crystal; space group; system; theory; remark; result; lab value
SnSiS2Se2; Pm; sheet, 1 layer; PBE+D3(BJ); -; cleaving energy 0.35 J m⁻²; -
ordered PbS0.8Te0.2(100) surface; C2/m; film 12.4 angstroms in thickness; PBE0@PBE; -; electron affinity χ 3.35 eV; -
Zr2CN; P4/mmm; (110) surface, 9.3 Å film; DFT-PBE; -; surface energy γ 1.41 J m⁻²; -
ZnSnO3; C2/m; (100) surface, 6.3 Å film; DFT-PBE; -; electron affinity χ 5.57 eV; -
VMnP; P4/nmm; -; DFT-PBE; -; "density of states within about 0.2 eV of the Fermi energy 0.771 states/eV per atom; spin polarization P close to the Fermi level -28.81 %; max. atomic spin moment ms 1.484 μB"; -
3C-AlN(110) surface; -; film 9.3 angstroms in thickness; DFT-HSE06; -; VBM depth below vacuum 6.56 eV; AlN (P63mc): ionisation energy 9.5 eV (air-exposed epitaxial film, unchanged after sputter and anneal, synchrotron ARUPS)
Ta2Se; P4/nmm; neutral B at an interstitial site (B_i), calculated in a cell of 24 atoms; PBE+D3(BJ); -; density of states within about 0.4 eV of the Fermi energy 0.551 states/eV per atom; -
In2Al3P4As(11-20) surface; R3m; film 8.0 angstroms in thickness; DFT (LDA); -; VBM depth below vacuum 5.53 eV; -
WMoTe4; P-6m2; As substituting for Te (next to 3 W), 1 in 16; rVV10; -; "unit-cell parameter a 3.595 angstrom; lattice parameter c 14.01 angstrom; mean dopant-site bond length (CN = 3) 2.566 angstrom; atomic volume change ΔΩ/Ω0 -1.765 %"; -
TaCuS2; P63mc; Hf substituting for Ta, 1 in 8; DFT-PBE; -; substitution energy -1.17 eV; -
cubic MnZrF6; -; -; DFT-PBEsol; -; unit-cell parameter a 8.211 angstrom; a = 8.177 Å (300 K, powder X-ray diffraction)
Al6Ga2P7Sb; Cm; -; PBE+D3(BJ); -; V/N 21.5 A^3/atom; -
CuPt-ordered InGaSb2; R3m; -; optB86b-vdW; doubtful: it includes the strain energy of another functional's geometry; heat of formation -0.07 eV per atom; -
CaBaHf2O6; Amm2; -; SevenNet-0 (machine-learned potential); -; V/N 14.3 A^3/atom; -
ordered HgTe0.5S0.5; P-4m2; -; DFT-HSE06; -; calculated bandgap 0.00 eV; -
wurtzite GaSb; P63mc; (11-20) surface, 8.6 Å film; DFT-r2SCAN; -; VBM depth below vacuum 5.01 eV; GaSb (F-43m): ionisation energy 4.76 eV
rhombohedral Ni3S2; -; -; DFT-PBEsol; -; "unit-cell parameter a 5.637 angstrom; lattice parameter c 7.002 angstrom; mass density 6.209 g cm⁻³; average nearest-neighbor distance 2.217 angstrom; shortest interatomic distance d_min 2.217 angstrom"; a = 5.741, c = 7.139 Å, density 5.867 g/cm³ (heazlewoodite, rhombohedral, 298 K)
MgZn2Te3; P3m1; -; DFT-PBEsol; -; "unit-cell parameter a 4.364 angstrom; lattice parameter c 10.80 angstrom; mass density 5.016 g cm⁻³; average nearest-neighbor distance 2.651 angstrom; shortest interatomic distance d_min 2.627 angstrom"; -
SnGeBi4Te8; C2/m; nanosheet, 2 layers thick; DFT (LDA); -; electron affinity χ 4.33 eV; -
SnO2; P63mc; nanosheet, number of layers: 1; rev-vdW-DF2; -; me* 0.35 m_e; -
Mg2TiSnO6; R3; -; MACE-MPA-0 (machine-learned potential); -; "aggregate shear-wave velocity VS 4.042 km/s; ΘD (elastic) 599.7 K"; -
Zr4NbC3N2; Imm2; -; DFT-r2SCAN; -; density of states within about 0.4 eV of the Fermi energy 0.278 states/eV per atom; -
Ni; -; -; DFT-PBE; -; "unit-cell parameter a 3.517 angstrom; mass density 8.958 g cm⁻³; average nearest-neighbor distance 2.487 angstrom; mean separation ⟨d⟩ between nickel and its 12 closest neighbors 2.487 angstrom"; a = 3.52 Å (cubic, 300 K), density 8.8 g/cm³ (fcc, 293 K)
Li2AgF6; P42/mnm; -; DFT-PBEsol; -; "unit-cell parameter a 4.726 angstrom; lattice parameter c 9.016 angstrom; mass density 3.888 g cm⁻³; average nearest-neighbor distance 1.921 angstrom; shortest interatomic distance d_min 1.903 angstrom"; -
FeCoNiAl; P4mm; -; DFT-PBEsol; -; V/N 11.4 A^3/atom; -
TiCrSb2; P-3m1; -; DFT-r2SCAN; doubtful: it includes the strain energy of another functional's geometry; heat of formation -0.32 eV per atom; -
Cu2HfP2; P-3m1; (0001) surface, 12.1 Å film; DFT-PBEsol; -; surface energy γ 0.77 J m⁻²; -
ordered SrSe0.5S0.5(110) surface; P4/mmm; film 15.5 angstroms in thickness; DFT-r2SCAN; -; surface energy γ 0.42 J m⁻²; -
MgGeSi2O6; R3; nanosheet, number of layers: 1; HSE06@PBE; doubtful; electron affinity χ 0.82 eV; -
SnBiSbTe4; R3m; nanosheet, number of layers: 1; DFT-PBE; doubtful: it includes the strain energy of another functional's geometry; heat of formation -0.21 eV per atom; -
InGaAl2O6; Cm; neutral Al monovacancy (V_Al) (6-fold site), calculated in a cell of 30 atoms; DFT-r2SCAN; -; "total spin moment per cell 3 μB; max. atomic spin moment ms 0.634 μB"; -
ordered InSe0.5S0.5; Cm; nanosheet, 2 layers thick; PBE+D3(BJ); -; VBM depth below vacuum 5.84 eV; -